Measurements on unstrained SnO2 (rutile, P42/mnm) find a band gap of 3.8 eV (powder, UV-vis-NIR diffuse reflectance). At the DFT (LDA) level, tetragonal rutile SnO2 (+4.5% [100]/[001] shear strain) shows a theoretical smallest direct gap of 1.286 eV.
Experimentally, unstrained MgTe (zincblende, F-43m) has a band gap of 3.4 eV (direct, low temperature). According to TPSSh, NiAs-type MgTe (ε_biax = +1% in the (0001) plane) has a theoretical smallest direct gap of 2.556 eV.
At the PBE0 level, In4Al4P3As5 (Cm) shows a theoretical smallest direct gap of 2.280 eV.
According to MVS, Cd3HgZn2Te6 (P3m1) (at 1.5 GPa) has a theoretical smallest direct gap of 1.956 eV.
According to DFT (r2SCAN), Zn3Cd2SSe4 (R3m) has a theoretical smallest direct gap of 1.333 eV.
When BN (hexagonal (h-BN), P63/mmc) is measured, the smallest direct gap is 6.4 eV (film, 300 K, photocurrent spectroscopy). According to TASK, BN (P-6m2) (-3% [1-100] uniaxial strain) has a theoretical smallest direct gap of 6.119 eV.
According to r2SCAN+D3(BJ), ordered AlAs0.5Sb0.5 (R3m) (+2% [0001] uniaxial strain) has a theoretical smallest direct gap of 0.856 eV.
According to DD-r2SCANH, BiZn3Sr3As2H3 (R3) (under an applied pressure of 10 GPa) has a theoretical smallest direct gap of 2.277 eV.
According to DD-r2SCANH, vacancy-ordered double perovskite PtRb2Cl6 has a theoretical smallest direct gap of 4.926 eV.
According to DFT (r2SCAN), ordered Ge0.625Si0.375 (Cm) (ε_biax = +2% in the (010) plane) has a theoretical smallest direct gap of 0.802 eV.
According to r2SCAN+D4, Zn2Cd2Mg2Te5S (C2) has a theoretical smallest direct gap of 1.644 eV.
According to revM06, La2GeMoO8 (I-4) (+2.4% biaxial strain in the (001) plane, other dimensions held) has a theoretical smallest direct gap of 6.059 eV.
At the DFT (r2SCAN) level, ordered Cd0.2Zn0.8O (R3m) ((0001)-plane biaxial strain: +3%, cell clamped out of plane) shows a theoretical smallest direct gap of 0.635 eV.
At the GLLB-SC level, rhombohedral GeTe (-0.5% [1-100] uniaxial strain) shows a theoretical smallest direct gap of 1.073 eV.
At the DFT-PBEsol level, the sodium zinc arsenide NaZnAs (P-6m2) (remark: doubtful: the gap is so narrow that the bands may be crossed or inverted) shows a theoretical smallest direct gap of 0.301 eV.
At the hybrid DFT (HSE06) level, the K-Mg-Cd-Bi compound K2MgCdBi2 (P-4m2) shows a theoretical smallest direct gap of 0.490 eV.
At the vdW-DF level, the strontium magnesium sulfide SrMg3S4 (P4/mmm) shows a theoretical smallest direct gap of 2.201 eV.
According to DFT (LDA), CdHOBr (P63mc) has a theoretical smallest direct gap of 1.351 eV.
According to hybrid DFT (HSE06), CdCu2SiSe2Te2 (C2) has a theoretical smallest direct gap of 1.361 eV and a directionally averaged hole effective mass (harmonic mean) of 0.258 m_0.
According to hybrid DFT (HSE06), AlIn4PAs4 (Imm2) (+1% [100] uniaxial strain) has a theoretical smallest direct gap of 0.917 eV, an E(ε) − E(0) of 0.738 meV per atom and an axial stress under uniaxial loading (tensile positive) of 0.884 GPa.
At the vdW-DF-cx level, Ca4RbKCs2Sb4 (I4mm) (-1.5% [100] uniaxial strain) shows a theoretical smallest direct gap of 1.620 eV.
At the r2SCAN+rVV10 level, PtSnS2Se2 (C2/m) (-1.6% [001] uniaxial strain) shows a theoretical smallest direct gap of 1.268 eV.
At the DFT (r2SCAN) level, the potassium lutetium telluride KLuTe2 (R-3m) shows a theoretical smallest direct gap of 2.725 eV.
At the HISS+SOC level, Zn4CdSe2Te3 (R3m) (+1% [1-100] uniaxial strain) shows a theoretical smallest direct gap of 1.159 eV, an E(ε) − E(0) of 0.560 meV per atom and an axial stress under uniaxial loading (tensile positive) of 0.660 GPa.